Formula; Space group; System; Theory; Remark; Result; lab value
HfAlMn₂SiN₅; P2₁, monoclinic; -; r2SCAN; -; bulk elastic modulus 169 GPa; -
SnO2; I4/m; -; r²SCAN+rVV10; -; mean atomic volume 14.9 A^3/atom; SnO2 (P42/mnm): volume = 11.92 Å³/atom (diffraction)
anatase-type tantalum oxynitride; -; -; r2SCAN; -; "ρ 8.93 g/cm3; signed distance to the hull of all other phases (positive above) 74 meV atom⁻¹; cohesive energy (E_coh) 7.30 eV per atom"; -
Hg₃Ba₃Sb₄; I4̄3d, cubic; -; r2SCAN; -; formation energy -0.77 eV per atom; -
NbMg₆O₈; Cmmm, orthorhombic; -; G0W0@r²SCAN; -; "one-shot GW gap E_g to which the spectrum is adjusted 2.07 eV; one-shot GW band gap 2.07 eV"; -
InGaTe5; I-4; -; r²SCAN+rVV10; -; formation energy -0.29 eV per atom; -
Ti2Nb3Cu2; I4/mmm; (110) surface; r2SCAN; -; surface formation energy 2.07 J/m^2; -
Mo₃Fe₂O₈; P6₃mc, hexagonal; -; r²SCANh; -; mean atomic volume 11.0 A^3/atom; volume = 11.20 Å³/atom (diffraction)
Au3Sn; Pmmn; -; r²SCAN+rVV10, from the Fermi surface; -; mean plasma frequency 6.37 eV; -
PtSrH₄; I4/mcm, tetragonal; -; DD-RSH-CAM with spin-orbit coupling; -; calculated excess of the smallest direct bandgap over the fundamental bandgap at the DD-RSH-CAM level 0.48 eV; -
ErMg2Hg3; P-3m1; (0001) surface; LDA; -; electron work function 3.86 eV; -
Y11Fe12C18; Pmm2; -; r2SCAN; the magnetic order is undecided; "maximum magnetic moment on an individual atom 1.98 Bohr magnetons; μ_0M 0.45 T; magnitude of the spin polarization at the Fermi level 13 %; energy change from FM to the most stable non-FM ordering 1 meV per magnetic atom"; -
Bi₃Sr₄Te; Im3̄m, cubic; -; r²SCAN+rVV10, from the optical spectrum; -; plasma frequency of the conduction electrons 4.77 eV; -
TiLiB₄; P6/mmm, hexagonal; -; r2SCAN; -; mean atomic volume 8.9 A^3/atom; -
NaAsN₂; I4̄2d, tetragonal; -; r²SCAN+rVV10; -; "ρ 4.23 g/cm3; signed distance to the hull of all other phases (positive above) 121 meV atom⁻¹; cohesive energy (E_coh) 3.60 eV per atom"; -
Na2N; I4/mmm; -; rev-vdW-DF2; -; "ρ 1.43 g/cm3; signed distance to the hull of all other phases (positive above) 57 meV atom⁻¹; DOS at E_F 0.49 per eV per atom"; -
Bi₃Ga₄Sb; I4̄2m, tetragonal; (102) facet; r2SCAN; -; surface formation energy 0.44 J/m^2; -
Y₃O₄Br; Cmcm, orthorhombic; -; HSE06; -; calculated lowest direct bandgap 5.44 eV; -
Ni₃Fe₄; P1̄, triclinic; -; r2SCAN; -; mean atomic volume 11.3 A^3/atom; -
MoSmO₃; R3̄, rhombohedral; -; r²SCAN+U; -; mean atomic volume 13.9 A^3/atom; -
IrZrCa₂Sr₃; P4/nmm, tetragonal; -; PBEsol; -; mean atomic volume 38.5 A^3/atom; -
SnAl₄BaTe₈; C2, monoclinic; -; HSE06; -; calculated band-gap energy 2.26 eV; -
MoReSi2; P-6m2; -; a learned potential, Reuss's bound at 300 K, on a structure that the potential relaxed and DFT didn't; -; MLIP-predicted bulk modulus (Reuss average) at 300 K 221.4 GPa; -
LaSiI; P3̄m1, trigonal; -; r2SCAN; -; formation energy -1.27 eV per atom; -